r2SCAN+rVV10 run on tetragonal TlAcS2 (space group No. 123) finished: net magnetic moment μ = 0.00 μB/atom
r2SCAN+rVV10 run on orthorhombic LaBiSnS5 (space group No. 55) finished: volume = 23.4 Å3/atom
r2SCAN+rVV10 run on NiFeAl2S5 (space group P63/mmc) finished: net magnetic moment μ = 0.00 μB/atom
DFT (r2SCAN) run on tetragonal NaFeAs (space group No. 129) finished: maximum local magnetic moment = 2.96 Bohr magnetons, magnetisation μ0M = 0.00 T, ferromagnetic stabilization energy relative to the lowest competing magnetic order = -271.9 meV per magnetic atom; vs lab value: ordered moment = 0.28 μB (powder, for Fe, 23Na NMR lineshape at low temperature)
DFT (r2SCAN) run on gamma-Si3N4(311) (space group No. 227) (remark: may be polar) finished: γ_surf = 3.17 J/m²; vs lab value: Si3N4 (phase not stated): mean surface energy = 1.8 J/m² (powder, clean, not oxidised)
PBEsol+DMFT at 600 K run on rhombohedral Mg3Mn2O5 (space group No. 166) finished: magnetic-ion share of the DMFT DOS at the gap edge where that share is smaller (0 if gapless or if a wide band sets the gap) = 0.00 %
r2SCAN+rVV10 run on tetragonal Zn3TeSe2(112) (space group No. 119) finished: γ_surf = 0.62 J/m²
DFT (r2SCAN) run on HfNbS (space group P4/nmm) finished: net magnetic moment μ = 0.00 μB/atom
DFT (r2SCAN) run on D03 Ta3W(210) finished: γ_surf = 3.03 J/m²
DFT (r2SCAN) run on hexagonal Mn2Ni3Si3 (space group No. 194) finished: net magnetic moment μ = 0.00 μB/atom
DFT (r2SCAN) run on cubic V2SiO4 (space group No. 227) finished: maximum local magnetic moment = 2.05 Bohr magnetons, magnetisation μ0M = 0.00 T, ferromagnetic stabilization energy relative to the lowest competing magnetic order = -448 meV per magnetic atom
r2SCAN+rVV10 run on trigonal CoSb2Te5 (space group No. 143) (remark: the magnetic order is undecided) finished: net magnetic moment μ = 0.05 μB/atom